Computed values

| Crystal | Space group | System | Functional | Remark | Result | measured |
|---|---|---|---|---|---|---|
| ZnHg2Be2S5 | I-4m2 | uniaxial [110] strain of -3.6%, laterally clamped | HSE06 | - | computed smallest direct gap 2.085 eV | - |
| NaMgVO4 | Cmcm | - | PBEsol | - | lowest optical phonon at the zone centre (negative if imaginary) 72.23 cm⁻¹; mean electronic relative permittivity 3.424; mean lattice thermal conductivity at 300 K 3.179 W/(m K); mean lattice thermal conductivity at 300 K with a single isotope of each element 3.186 W/(m K); long-wavelength refractive index (mean over directions) 1.850 | - |
| ScAlO3 | P2_1/m | - | r2SCAN | doubtful: two programs disagree under PBEsol | hole mass (harmonic mean over directions) 0.942 m_e | - |
| AlMn2Mo | Fm-3m | ε_biax = -1.5% in the (001) plane | rVV10 | - | density of states within about 0.2 eV of the Fermi level 0.802 states/eV per atom; mean Fermi velocity 2.340 10⁵ m/s; spin polarisation near the Fermi level -75.61 %; largest spin moment on one atom 0.649 μB; energy relative to the unstrained cell 6.671 meV/atom; mean in-plane stress, positive in tension -5.403 GPa | - |
| GaAgSe2 | P-4m2 | uniaxial [110] strain of +2.4%, laterally clamped | GW (G0W0@r2SCAN) | - | computed band gap 0.7 eV | unstrained GaAgSe2 (chalcopyrite, I-42d): band gap = 1.8 eV (298 K) |
| Zr2AuP | Amm2 | - | PET-OMat-S (machine-learned potential) | - | shear modulus (Hill average) 52.09 GPa; Young's modulus (Hill average) 138.9 GPa; Poisson's ratio (Hill average) 0.334; longitudinal speed of sound in a polycrystal 4.821 km/s; transverse speed of sound in a polycrystal 2.408 km/s; elastic Debye temperature 301.6 K | - |
| cubic BiLi3 | Fm-3m | - | PBEsol | - | energy of formation -0.6 eV per atom | formation enthalpy = -230 kJ/mol, or -0.6 eV/atom (298 K, thermochemical tables) |
| ordered AlP0.2Sb0.8 | I-4 | - | PBEsol | - | elastic constant C13 44.61 GPa; elastic constant C33 88.41 GPa; elastic constant C44 40.46 GPa; Poisson's ratio (Hill average) 0.273; Vickers hardness (empirical estimate) 4.769 GPa; longitudinal speed of sound in a polycrystal 5.035 km/s | - |